Simulation summary

C4H4ClN3 (P21/c)
functional: r2SCAN + SOC
band gap Eg including spin-orbit coupling (r2SCAN): 2.58 eV

C7H8BNO2 (P212121)
functional: r2SCAN + SOC
band gap Eg including spin-orbit coupling (r2SCAN): 3.49 eV

Sc2(CN2)3 (R-3c)
functional: r2SCAN + SOC
band gap Eg including spin-orbit coupling (r2SCAN): 3.68 eV

TlSr2YBr8 (P2/m)
functional: r2SCAN + SOC
band gap Eg including spin-orbit coupling (r2SCAN): 3.69 eV

cesium lithium yttrium bromide CsLiYBr5 (C2/c)
functional: r2SCAN + SOC
band gap Eg including spin-orbit coupling (r2SCAN): 4.33 eV

C10H6O4 (Fdd2)
functional: r2SCAN + SOC
band gap Eg including spin-orbit coupling (r2SCAN): 2.19 eV

cesium beryllium fluoride CsBeF3 (Pnma)
functional: r2SCAN + SOC
band gap Eg including spin-orbit coupling (r2SCAN): 7.65 eV

barium gallium neptunium oxide BaGaNpO6 (P312)
functional: r2SCAN + SOC
band gap Eg including spin-orbit coupling (r2SCAN): 0.98 eV

paraelectric LiTaO3
functional: r2SCAN + SOC
band gap Eg including spin-orbit coupling (r2SCAN): 3.69 eV
experiment: LiTaO3 (R3c): band gap = 4.6 eV

zirconium titanium oxide ZrTiO4 (I41/a)
functional: r2SCAN + SOC
band gap Eg including spin-orbit coupling (r2SCAN): 3.65 eV
experiment: ZrTiO4 (alloy, Pbcn): band gap = 3.65 eV (diffuse reflectance at room temperature)

K2ThSeS2 (C2/m)
functional: r2SCAN + SOC
band gap Eg including spin-orbit coupling (r2SCAN): 3.12 eV

Li2CaSiS4 (I-42m)
functional: r2SCAN + SOC
band gap Eg including spin-orbit coupling (r2SCAN): 3.07 eV

C13H13ClN2O3 (P21)
functional: r2SCAN + SOC
band gap Eg including spin-orbit coupling (r2SCAN): 2.84 eV

HgSe (Pnma)
functional: r2SCAN + SOC
band gap Eg including spin-orbit coupling (r2SCAN): 0.42 eV
experiment: HgSe (F-43m): band gap = 0.0 eV (zero-gap material)

sodium magnesium technetium nitride NaMg2TcN4 (Pmn21)
functional: r2SCAN + SOC
band gap Eg including spin-orbit coupling (r2SCAN): 2.34 eV

TlRe3S4Cl2 (P-1)
functional: r2SCAN + SOC
band gap Eg including spin-orbit coupling (r2SCAN): 1.83 eV

Ag2MgGeS4 (Pmn21)
functional: r2SCAN + SOC
band gap Eg including spin-orbit coupling (r2SCAN): 1.53 eV

sodium cadmium scandium chloride NaCd2ScCl8 (P2/m)
functional: r2SCAN + SOC
band gap Eg including spin-orbit coupling (r2SCAN): 3.76 eV

TlWAsO6 (Ima2)
functional: r2SCAN + SOC
band gap Eg including spin-orbit coupling (r2SCAN): 2.84 eV

cobalt phosphide CoP2 (P21/c)
functional: r2SCAN + SOC
band gap Eg including spin-orbit coupling (r2SCAN): 0.56 eV
experiment: band gap = 0.34 eV (powder, temperature dependence of resistivity)

Na2HfTeO6 (R-3)
functional: r2SCAN + SOC
band gap Eg including spin-orbit coupling (r2SCAN): 3.73 eV

magnesium zinc telluride MgZnTe2 (Cm)
functional: r2SCAN + SOC
band gap Eg including spin-orbit coupling (r2SCAN): 1.88 eV

antifluorite K2Se (Fm-3m)
functional: r2SCAN + SOC
band gap Eg including spin-orbit coupling (r2SCAN): 2.50 eV

CaGa2O(BO3)2 (R32)
functional: r2SCAN + SOC
band gap Eg including spin-orbit coupling (r2SCAN): 4.57 eV

lithium iridium silver hydride LiIrAg2H6 (P-3m1)
functional: r2SCAN + SOC
band gap Eg including spin-orbit coupling (r2SCAN): 1.71 eV

CdIn2Po4 (I-4)
functional: r2SCAN + SOC
band gap Eg including spin-orbit coupling (r2SCAN): 0.00 eV

Fr4RbBr5 (Immm)
functional: r2SCAN + SOC
band gap Eg including spin-orbit coupling (r2SCAN): 4.27 eV

lithium molybdenum nitride Li6MoN4 (P42/nmc)
functional: r2SCAN + SOC
band gap Eg including spin-orbit coupling (r2SCAN): 3.09 eV

rubidium thallium iodide Rb3TlI4 (I4/mmm)
functional: r2SCAN + SOC
band gap Eg including spin-orbit coupling (r2SCAN): 2.87 eV

rubidium potassium indium antimonide Rb2KInSb2 (Ibam)
functional: r2SCAN + SOC
band gap Eg including spin-orbit coupling (r2SCAN): 1.10 eV

potassium barium thorium telluride K2BaThTe4 (P2/m)
functional: r2SCAN + SOC
band gap Eg including spin-orbit coupling (r2SCAN): 1.53 eV

lithium niobium oxide Li3Nb7O19 (P63/m)
functional: r2SCAN + SOC
band gap Eg including spin-orbit coupling (r2SCAN): 2.60 eV